First-principles data

Within SevenNet-l3i5 (machine-learned potential), Li2TaNbO6 (#146) (+1.5% biaxial strain in the (0001) plane) is found to have an energy relative to the unstrained cell of 4.730 meV/atom and a mean in-plane stress, positive in tension of 4.273 GPa.

PtTiN2 (#166) was studied in rSCAN (remark: doubtful: it includes the strain energy of another functional's geometry), where its formation energy equals -0.16 eV/atom.

Within PBEsol, a sheet of WVSe2Te2 (+3% uniaxial strain along a shortest lattice vector) is found to have a computed band gap of 0.00 eV.

CaSn2Sb2 (#164) was studied in PBE, where its volume equals 33.4 Å³/atom.

Mo3Pd (#221) (on the lattice of Mo3Ni) was studied in PBEsol (remark: without LO-TO splitting), where its highest zone-center phonon frequency equals 282 cm-1.

Experiment gives GeO2 (P42/mnm) a volume of 9.26 Å³/atom (diffraction). Within PBE, beta-quartz germanium oxide (#180) is found to have a volume of 16.8 Å³/atom.

Measurements on AuIn2 (Fm-3m) find a band gap of 0 eV (a metal, no gap). AuIn2 (#225) was studied in AM05+SOC, where its computed band gap equals 0.00 eV.

Within vdW-DF-C09, a 2D slab of HfSnS2Se2 (+0.8% biaxial strain in its plane) is found to have a density of states within about 0.2 eV of the Fermi level of 0.165 states/eV per atom, an energy relative to the unstrained cell of 1.317 meV/atom and a mean in-plane stress, positive in tension of 0.646 N/m.

Bi2FeAlO6 (#146) (+1% biaxial strain in the (0001) plane) was studied in vdW-DF-cx (remark: not the ground state), where its net magnetic moment equals 0.50 μB/atom.

Within PBEsol, Ag2GaBC2 (#187) is found to have a density of states within about 0.2 eV of the Fermi level of 0.235 states/eV per atom.

CoPt2RuSi4 (#6) (at 6 GPa) was studied in LDA, where its net magnetic moment equals 0.00 μB/atom.

SnGeO4 (#65) was studied in PBEsol, where its computed band gap equals 0.30 eV.